First-principles data

crystal, space group, system, measured, functional, remark, result
rock-salt AlSb, Fm-3m, -, AlSb (F-43m): volume 28.86 Å³/atom (diffraction), DFT-LDA, -, atomic volume 23 Å^3/atom
MnSbS2Br, C2/m, spins ferromagnetic, -, DFT (PBE), -, computed VBM–CBM gap 0.3 eV
GaSr₂SbO₆, "P4/mmm, no. 123", -, -, hybrid DFT (HSE06), -, computed Eg^dir 2.518 eV
ordered Ga₀.₆₂₅Al₀.₃₇₅N, "P3m1, no. 156", -, -, PET-MAD-S 1.6 (machine-learned potential), -, atomic volume 11 Å^3/atom
ordered AlSb₀.₇₅P₀.₂₅, "P-43m, no. 215", -2% biaxial strain in the (001) plane, -, PET-OMat-S+D3(BJ) (machine-learned potential), -, atomic volume 26 Å^3/atom
SnIn₂Ag₂Sb, "P-4m2, no. 115", -, -, MACE-MPA-0 (machine-learned potential), -, atomic volume 26 Å^3/atom
lanthanum scandate, "C2/m, no. 12", at 12 GPa, "LaScO3 (perovskite, Pnma) at ambient pressure: density 5.786 g/cm³ (from unit-cell volume)", DFT (PBE), -, cell parameter a 12.81 Å; lattice parameter b 3.697 Å; lattice parameter c 6.232 Å; density 5.857 g/cm3; mean nearest-neighbour (NN) spacing 2.144 Å; shortest O nearest-neighbour distance 1.955 Å
cubic strontium titanate, -, "+1.5% uniaxial strain along [111], other dimensions held", "unstrained SrTiO3 (cubic perovskite, Pm-3m): highest zone-centre phonon 546 cm⁻¹ (earlier experimental reports)", DFT-LDA, without LO-TO splitting, top zone-centre optical mode 547 cm⁻¹
NiCoSi₂, "Pmn2₁, no. 31", -, -, DFT-LDA, -, atomic volume 11 Å^3/atom
tin monoxide, "Cmce, no. 64", -, SnO (P4/nmm): band gap 0.7 eV, HSE06@PBE, -, computed VBM–CBM gap 2.1 eV
Ga4AsSb3, Amm2, -, -, r2SCAN+SOC, doubtful: it includes the strain energy of another functional's geometry, formation energy from the elements -0.3 eV per atom
TaNb2PO10, P-4, -, -, DFT (PBE), doubtful, mh* (harmonic average over directions) 2.068 mₑ
calcium fluoride, "Fm-3m, no. 225", -1.2% biaxial strain in the (001) plane, unstrained CaF2 (Fm-3m): static permittivity 6.76 (at 100 kHz), DFT (PBEsol), -, static k value 8
rutile hafnium oxide, -, "+3.6% biaxial strain in the (001) plane, other dimensions held", -, DFT (PBE), -, "strain energy per atom 40.60 meV/atom; average in-plane normal stress (+ tensile, − compressive) 13.29 GPa"
Re₄S₃Se₃Te₂, "Pm, no. 6", -, -, DFT-LDA, doubtful: it includes the strain energy of another functional's geometry, formation energy from the elements -0.2 eV per atom
In₆SbAs₅, "P3m1, no. 156", -, -, DFT (PBEsol), -, atomic volume 29 Å^3/atom
PtHfSe₄, "P2/m, no. 10", -, -, hybrid DFT (HSE06), doubtful, computed Eg^dir 1.199 eV
CdZnSn2O6, R3, -2.4% biaxial strain in the (0001) plane, -, PET-OMAD-S (machine-learned potential), -, atomic volume 12 Å^3/atom
PbTiSr₂O₆, "P4/mmm, no. 123", -, -, SevenNet-0 (machine-learned potential), -, softest optical mode frequency at q = 0 (negative if unstable) -250.6 cm⁻¹
CoFe₇, "Im-3m, no. 229", -, -, DFT (r2SCAN), -, atomic volume 12 Å^3/atom
SnAl₂BaO₆, "P4/mmm, no. 123", -, -, RPBE, doubtful: it includes the strain energy of another functional's geometry, formation energy from the elements -1.9 eV per atom
NbVO₄, "I-4m2, no. 119", spins ferromagnetic, -, DFT (r2SCAN), -, atomic volume 12 Å^3/atom
AlIn₂Sc₂N₅, "C2/m, no. 12", "+1.5% uniaxial strain along [010], other dimensions held", -, DFT (PBEsol), -, strain energy per atom 2.813 meV/atom; uniaxial stress σ (positive in tension) 5.566 GPa
SnMnSe₃, "R3, no. 146", "+2% uniaxial strain along [0001], other dimensions held", -, MACE-MPA-0 (machine-learned potential), -, strain energy per atom 1.576 meV/atom; uniaxial stress σ (positive in tension) 1.008 GPa
wurtzite ZnSe, P63mc, -, volume 22.39 Å³/atom (diffraction), Stillinger-Weber (force field), -, atomic volume 23 Å^3/atom
Al2GaAs3, I-4m2, +2% biaxial strain in the (110) plane, -, GFN1-xTB (tight binding), -, softest optical mode frequency at q = 0 (negative if unstable) 58.52 cm⁻¹
alpha-cesium chloride, -, +1.5% biaxial strain in the (111) plane, unstrained CsCl (Pm-3m): electronic permittivity 2.6 (table mostly at 300 K), DFT (PBE), -, "softest optical mode frequency at q = 0 (negative if unstable) 65.28 cm⁻¹; orientationally averaged electronic relative permittivity εr,∞ 2.724"
GeSSe, -, sheet, -, DFT (PBE), doubtful, ionization potential 6.1 eV
TiMoS3Se, P3m1, -, -, PET-OMat-S (machine-learned potential), doubtful: it includes the strain energy of another functional's geometry, formation energy from the elements -0.9 eV per atom
Zr3HfO8, P-4m2, -, -, SevenNet-l3i5 (machine-learned potential), -, atomic volume 12 Å^3/atom
Sc3Ru2CoGe3, Amm2, -, -, DFT (PBE), -, cell parameter a 3.605 Å; lattice parameter b 11.92 Å; lattice parameter c 6.739 Å
TiW2, Cmmm, "+1.5% biaxial strain in the (001) plane, other dimensions held", -, DFT (PBE), -, "density of states N(E) averaged over approximately EF ± 0.2 eV 1.021 states/eV per atom; strain energy per atom 10.77 meV/atom; average in-plane normal stress (+ tensile, − compressive) 7.237 GPa"